First-principles data

ilmenite-type magnesium metagermanate [R-3, #148], W substitutional on Ge, 1 of 8 replaced
functional: r²SCAN
remark: doubtful
maximum local spin moment: 1.045 Bohr magnetons

Ni2Ge3O8 [C2/m, #12], (110) surface plane, d_slab = 4.9 Å
functional: r2SCAN+rVV10
maximum local spin moment: 1.625 Bohr magnetons

KFeMo2O8 [P-3m1, #164], (10-10) surface plane, d_slab = 14.8 Å
functional: r²SCAN
remark: doubtful: two programs disagree under PBEsol
maximum local spin moment: 4.068 Bohr magnetons

Li2EuGeS4 [I-42m, #121]
functional: HSE
maximum local spin moment: 6.941 Bohr magnetons

Ba2CuAuO4 [P4/mmm, #123], neutral vacancy on the Cu sublattice, 32 atoms per supercell
functional: r²SCAN
maximum local spin moment: 0.255 Bohr magnetons

K2MnI5 [I4mm, #107], (100) surface plane, d_slab = 4.2 Å
functional: vdW-DF
maximum local spin moment: 3.967 Bohr magnetons

TlFeBr3 [Pnma], (010) surface, 7.6 Å film
functional: GGA-PBEsol
maximum local spin moment: 3.339 Bohr magnetons

KVHFCl2 [Pmmm, #47]
functional: HSE
maximum local spin moment: 1.878 Bohr magnetons

CoB2SnO6 [R-3, #148]
functional: mBEEF
maximum local spin moment: 2.714 Bohr magnetons

Rb2ZrCl4Br2 [C2/m, #12], In substitutional on Zr, 1 of 4 replaced
functional: r²SCAN
maximum local spin moment: 0.138 Bohr magnetons

Hf2WTiO8 [Cmm2, #35], (100) surface plane, d_slab = 10.0 Å
functional: HSE
maximum local spin moment: 0.921 Bohr magnetons

Ba2IrO4 [P4/mmm]
functional: TASK
remark: not the ground state
maximum local spin moment: 1.750 Bohr magnetons
measured: Ba2IrO4 (I4/mmm): ordered moment = 0.34 μB (for Ir, muon spin rotation)

iron(II) diphosphate [C2/m, #12], (010) surface plane, d_slab = 11.9 Å
functional: r2SCAN+rVV10
maximum local spin moment: 3.482 Bohr magnetons

iron(III) oxide bromide [P2/c, #13]
functional: SOGGA
maximum local spin moment: 3.632 Bohr magnetons

BaFeS2O8 [P-3, #147]
functional: SOGGA11
maximum local spin moment: 3.651 Bohr magnetons

Rb2AgVSe4 [Fddd, #70], (100) surface plane, d_slab = 7.4 Å
functional: GGA-PBEsol
maximum local spin moment: 1.969 Bohr magnetons

KCrS2O8 [P-3, #147]
functional: MVS
maximum local spin moment: 2.863 Bohr magnetons

Co3C2Se2O10 [C2/m, #12]
functional: vdW-DF2
remark: doubtful: the moment doesn't fit the electron count, so bands are partly filled on this k-mesh
maximum local spin moment: 2.513 Bohr magnetons

copper(I) chromite [Cmcm, #63]
functional: MS1
maximum local spin moment: 2.784 Bohr magnetons
measured: CuCrO2 (R-3m): ordered moment = 2.8 μB (for Cr, give or take 0.2, the largest moment of an elliptical helix, at 5 K, by neutron diffraction, on a single crystal)

BaSrCu6O8 [Immm]
functional: r²SCAN
remark: doubtful
maximum local spin moment: 0.570 Bohr magnetons
enthalpy of mixing ΔH_mix from the Cmmm end members BaCu3O4 and SrCu3O4: 2.733 meV atom⁻¹

Y2Cr2CSi2 [C2/m, #12], (100) surface plane, d_slab = 4.3 Å
functional: r²SCAN
remark: doubtful
maximum local spin moment: 2.942 Bohr magnetons

SrCrF4 [I4/mcm, #140]
functional: revTPSS
maximum local spin moment: 3.677 Bohr magnetons

NpPd2Si2 [I4/mmm, #139], (100) surface plane, d_slab = 4.0 Å
functional: PBEsol+SOC
remark: not the ground state; doubtful: differences from other cells or methods may come from unequal k-meshes, smearings or other settings
maximum local spin moment: 3.486 Bohr magnetons
magnitude of the largest atomic orbital magnetic moment: 3.486 Bohr magnetons

MnIn2SnO6 [R-3, #148]
functional: HISS
remark: not the ground state
maximum local spin moment: 4.489 Bohr magnetons